Simulation summary

[r²SCAN] CoPtIr2Ge2Si6 (Pm, monoclinic), -2% (001) biaxial strain: a = 6.885 angstrom, cell length b = 3.863 angstrom, lattice parameter c = 7.236 angstrom, density = 8.747 g cm⁻³, average nearest-neighbor distance = 2.371 angstrom, d_min(Ge–first shell) = 2.391 angstrom
[GGA-PBEsol] Nd3GeN (Pm-3m): net magnetization = 2.17 μB per atom
[HSE] InLaAu2Zn2 (C2/m): DOS near E_F (about ±0.2 eV) = 0.420 states/eV per atom, G_VRH = 28.65 GPa, Hill Young's modulus E_H = 76.64 GPa, Poisson's ratio (Hill) = 0.337, polycrystalline longitudinal sound velocity = 3.388 km s⁻¹, transverse sound velocity v_t of the polycrystalline aggregate = 1.679 km s⁻¹
[HSE] thoreaulite (Ta2SnO6), pressure: 10 GPa: longest Ta–neighbour distance in the first coordination sphere = 2.103 angstrom, relative volume change = -7.289 %
[GGA-PBEsol] USi3 (Pm-3m, cubic), +1% (001) biaxial strain: cell volume per atom = 16.0 Å³/atom [measured: unstrained USi3 (Pm-3m): volume = 16.36 Å³/atom (diffraction)]
[HSE] AuPd2CuSn2 (P3m1), +1% uniaxial strain along [1-100]: cell volume per atom = 17.0 Å³/atom
[v2-sregTM] ZrScFe7 (Cm, monoclinic): DOS near E_F (about ±0.2 eV) = 0.649 states/eV per atom, spin polarisation in the vicinity of the Fermi level = -17.63 %, highest spin moment of any atom = 2.458 μB
[SevenNet-0 (machine-learned potential)] Cu2MnGeS4 (I-42m, tetragonal), +2% (001) biaxial strain: cell volume per atom = 19.5 Å³/atom
[r²SCAN] Y2FeAu (P4/mmm, tetragonal) (remark: doubtful): cell volume per atom = 22.0 Å³/atom
[PET-OMAD-S (machine-learned potential)] AgPtB (P-3m1, trigonal), -3% uniaxial strain parallel to [11-20]: strain energy = 2.542 meV per atom, uniaxial stress σ (positive in tension) = -2.486 GPa
[GGA-PBEsol] Au6In5 (C2/m, monoclinic): calculated bandgap = 0.00 eV
[PET-OMAD-S (machine-learned potential)] Y3Ga2PbGe (Cm, monoclinic): bulk modulus = 67 GPa